Simulation summary

BrInSe in Pmmn, no. 59 was studied in r2SCAN+rVV10, where its mass per unit volume equals 5.45 g/cc, its E_compound − E_competing phases equals 35 meV/atom and its energy of cohesion equals 3.09 eV per atom. In experiments on BrInSe (CdCl2 type, R-3m), the density is 5.11 g/cm³ (experimental density, not X-ray).
Within HSE06 hybrid DFT, BaThS₃ (barium thorium sulfide) in Cmcm, no. 63 is found to have a mean atomic volume of 28.8 Å³ per atom.
Within optB86b-vdW, SbSe₅TcW₂ in Cm, no. 8 is found to have a theoretical electronic band gap of 0.71 eV.
BiCl₄NbO₂ in Pm, no. 6 was studied in r2SCAN+rVV10, averaged at 300 K, where its average hole effective mass equals 1.91 m₀.
Within r2SCAN meta-GGA, HfTiSi₄ (hafnium titanium silicide) in Amm2, no. 38 is found to have a mass per unit volume of 6.17 g/cc, an E_compound − E_competing phases of 11 meV/atom, an energy of cohesion of 5.50 eV per atom and a D(E_F) of 0.19 per eV per atom.
Within r2SCAN meta-GGA, Ra2IrH4 in I4/mmm is found to have a r2SCAN resistivity of a square wire of width 8 nm at 300 K of 39.5 uOhm cm.
AgTaO₃ (silver tantalum oxide) in Cc, no. 9 was studied in r2SCAN meta-GGA, where its mass per unit volume equals 7.71 g/cc, its E_compound − E_competing phases equals 52 meV/atom and its energy of cohesion equals 6.05 eV per atom. Experiment gives AgTaO3 (perovskite type) a density of 9.244 g/cm³ (X-ray cell volume).
AgCrSe2 in R3m was studied in r2SCAN meta-GGA, where its conduction-band effective mass equals 0.53 m₀.
YbBr₂ (ytterbium bromide) in Pnnm, no. 58 was studied in r2SCAN+rVV10, where its τ_4ph⁻¹/τ_tot⁻¹ for heat-carrying modes (r2SCAN-BTE, T = 300 K) equals 18 % and its largest principal value of the r2SCAN BTE lattice thermal conductivity tensor at 300 K equals 1.21 W m⁻¹ K⁻¹.
Within r2SCAN meta-GGA, Sc3P in Pnma is found to have a root-mean-square band velocity at E_F of 1.47 10⁵ m/s.
CaTaVO₆ (calcium tantalum vanadium oxide) in Cm, no. 8 was studied in r2SCAN+rVV10, where its mass per unit volume equals 5.31 g/cc, its E_compound − E_competing phases equals 41 meV/atom and its energy of cohesion equals 6.67 eV per atom.
B₂HfO₆Zn in R-3, no. 148 was studied in PBEsol, fully quasi-harmonic, where its direction-averaged CLTE (PBEsol, full QHA, T = 300 K) equals 7.4 10⁻⁶/K.
BrCl₃Sr₂ in Pn-3m, no. 224 was studied in r2SCAN+rVV10, where its mass per unit volume equals 3.41 g/cc, its E_compound − E_competing phases equals 45 meV/atom and its energy of cohesion equals 4.33 eV per atom.
Within r2SCAN meta-GGA, HMgP in Ama2, no. 40 is found to have a net spin moment of 0.00 μ_B/atom.
SrCaSn₂O₆ (strontium calcium tin oxide) in R3, no. 146 was studied in DD-r2SCANH with spin-orbit coupling, where its offset of the lowest direct gap above the band gap computed with DD-r²SCANH equals 0.31 eV.
Within PBE0, ScAlCO in P63mc is found to have a mean atomic volume of 11.5 Å³ per atom. In the lab, ScAlCO (R-3m) shows a volume of 11.55 Å³/atom (293 K, diffraction).